DFT results

1. AgBiP₂S₆ (space group P1̄, #2), on the r2SCAN+rVV10 structure: PBE0 (remark: it relaxed far from the starting structure) calculated band gap 2.58 eV [observed: band gap = 1.7 eV (powder, 295 K, diffuse reflectance)]
2. ottemannite ditin trisulfide: r²SCAN+rVV10 formation energy -0.52 eV per atom [observed: formation enthalpy = -63 kcal/mol (298 K)]